DFT results

At the optPBE-vdW level, Ti2AlC MAX phase ((10-10)-plane biaxial strain: +4.5%, cell clamped out of plane) shows a calculated band gap of 0.00 eV. When unstrained Ti2AlC (MAX phase, P63/mmc) is measured, the band gap is 0 eV (a metal, no gap). According to SevenNet-l3i5 (machine-learned potential), Mn4Pt2CuAg [#21] has a volume of 14.3 Å^3/atom. At the GGA-PBEsol level, Zr4Ni4LiAg [#127] shows a ΔHf of -0.33 eV/atom. At the SevenNet-l3i5 (machine-learned potential) level, Ag3CuIn2 [#38] shows a polycrystalline shear modulus in the Voigt-Reuss-Hill approximation of 12.77 GPa, an isotropic Young's modulus in the Voigt–Reuss–Hill (VRH) scheme of 36.40 GPa, a VRH Poisson's ratio of 0.425, a polycrystalline longitudinal sound velocity of 3.259 km/s, a transverse acoustic velocity vT in polycrystalline form of 1.178 km/s and a Debye temperature (elastic) of 150.5 K. According to WC, L12 AuCu3 [Pm-3m] has a K0 of 166 GPa. Experiment gives AuCu3 (Pm-3m) a bulk modulus of 152 GPa. At the rev-vdW-DF2 level, MoF6 [Im-3m] (at 6 GPa) (remark: doubtful) shows an electron band mass of 4.46 mₑ. At the PET-OMAD-S+D3(BJ) (machine-learned potential) level, RbKSnCl6 [#82] shows a volume of 26.0 Å^3/atom. At the HSE level, ScB2YN4 [Pmm2] shows a volume of 10.3 Å^3/atom. At the MVS level, Li2CdSiS3Te [Cm] shows an electron band mass of 0.31 mₑ. According to GGA-PBEsol, Ta3Mo2CN4 [#156] has a volume of 10.4 Å^3/atom. At the GGA-PBEsol level, Pt3Pb7 [#229] shows a DOS within ~0.4 eV of EF of 0.488 states/eV per atom. According to GGA-PBEsol, Fe4O5 [Cmcm] (remark: not the ground state) has a DOS within ~0.4 eV of EF of 0.748 states/eV per atom, a DOS spin polarization near EF of -65.23 % and a maximum spin magnetic moment on a single atom of 3.622 μ_B.